Calculated properties

Compound & Symmetry & expt. & Method & Atomic volume [A^3/atom] \\
\hline
MgO & P4_2/mnm, no. 136 & MgO (Fm-3m): volume 9.34 Å³/atom (300 K, diffraction) & MACE-MPA-0 (machine-learned potential) & 12.7 \\